DFT results

Compound; Space group; Case; observed; Functional; Remark; Result
AlLa3B; Pm-3m; -; -; DFT (PBE); -; bulk modulus 45 GPa
L12 ScAl3; Pm-3m; -; -; SevenNet-l3i5 (machine-learned potential); without LO-TO splitting; highest zone-center phonon 269 cm-1
corundum-type indium sesquioxide; -; +2% biaxial strain in the (0001) plane; unstrained In2O3 (Ia-3): band gap 2.7 eV; WC; -; theoretical smallest direct gap 0.804 eV
Fe3Zr2Ge; P63/mmc; +1% uniaxial strain along [0001]; -; DFT (PBE); -; mean transverse strain -0.206 %
sulvanite-type copper tantalum sulfide; P-43m; -; -; DFT (r2SCAN); -; hole mass (harmonic mean over directions) 0.789 m_e
Nb3Hf5C8; P4/mmm; P4/mmm order with 17% unlike pairs; -; DFT (r2SCAN); doubtful: it includes the strain energy of another functional's geometry; formation energy -0.96 eV/atom
CaCu5-type Co5La; P6/mmm; -; saturation moment per atom 1.18 μB (CaCu5 type); DFT (PBE); -; magnetic moment 1.15 μB/atom
indium(II) selenide; -; two-dimensional crystal; -; DFT (PBEsol); without LO-TO splitting; highest zone-center phonon 228 cm-1
AlAg6Sb; Pmm2; -; -; DFT (LDA); -; density of states within about 0.2 eV of the Fermi level 0.249 states/eV per atom
trigonal Se; P3221; -; density 4.79 g/cm³ (metallic, 298 K), a = 4.36 Å (hexagonal, 298 K); PBE+D3(BJ); -; "density 5.365 g/cm³; mean distance to the nearest neighbour 2.444 Å; lattice constant a 4.061 Å; lattice constant c 5.134 Å; shortest distance from Se to another atom 2.444 Å"
CsAuAgCl3; Ama2; +2.4% biaxial strain in the (001) plane; -; DFT (PBE); -; "lattice constant a 6.373 Å; lattice constant b 14.70 Å; lattice constant c 9.344 Å; density 4.128 g/cm³; mean distance to the nearest neighbour 2.671 Å; shortest distance from Au to its first shell of neighbours 2.329 Å"
wurtzite AgBr; P63mc; -; AgBr (Fm-3m): highest zone-centre phonon 79 cm⁻¹ (290 K, far-infrared reflection); DFT (PBEsol); without LO-TO splitting; highest zone-center phonon 146 cm-1
isoferroplatinum (FePt3); -; -; -; DFT (PBE); not the ground state; "density of states within about 0.2 eV of the Fermi level 1.076 states/eV per atom; mean Fermi velocity 3.220 10⁵ m/s; spin polarisation near the Fermi level -35.08 %; shear modulus (Hill average) 81.45 GPa; Young's modulus (Hill average) 218.1 GPa; elastic constant C11 305.4 GPa"
w-boron nitride; P63mc; -1.5% uniaxial strain along [11-20]; -; DFT (PBEsol); -; "energy relative to the unstrained cell 3.938 meV/atom; uniaxial stress, positive in tension -14.52 GPa"
B2 caesium bromide; -; -; band gap 7.3 eV (CsCl type, mostly low-temperature values); DFT (LDA); -; theoretical band gap 4.03 eV
Hf3ScTi4Si8; Pm; -; -; r²SCAN+SOC; doubtful: the average over energy may be far from the value at the Fermi level itself, and can even change the other way; density of states within about 0.4 eV of the Fermi level 0.363 states/eV per atom
Y2BiO2; I4/mmm; -; -; DFT (PBEsol); -; lowest optical phonon at the zone centre (negative if imaginary) 62.15 cm⁻¹
RuHfPb2O6; C2/m; -; -; DFT (PBEsol); -; mean distance from the Pb site to its 12 nearest neighbours 2.839 Å
Sc5B2N7; R3m; -; -; DFT (PBEsol); -; volume 11.9 Å³/atom
ScInN2; P-1; -; -; r²SCAN+rVV10; doubtful: it includes the strain energy of another functional's geometry; formation energy -1.12 eV/atom
Ga2NP; P3m1; on the lattice of Al2NP; -; DFT (PBEsol); without LO-TO splitting; highest zone-center phonon 584 cm-1
Ti7HfSi8; Pm; -3% biaxial strain in the (001) plane; -; rev-vdW-DF2; -; density of states within about 0.4 eV of the Fermi level 0.405 states/eV per atom
cobalt monophosphide; P63/mmc; -; CoP (Pnma): volume 11.66 Å³/atom (diffraction); DFT (PBEsol); -; volume 11.6 Å³/atom
Li2SeO; P63mc; -; -; MACE-MPA-0 (machine-learned potential); -; formation energy -1.09 eV/atom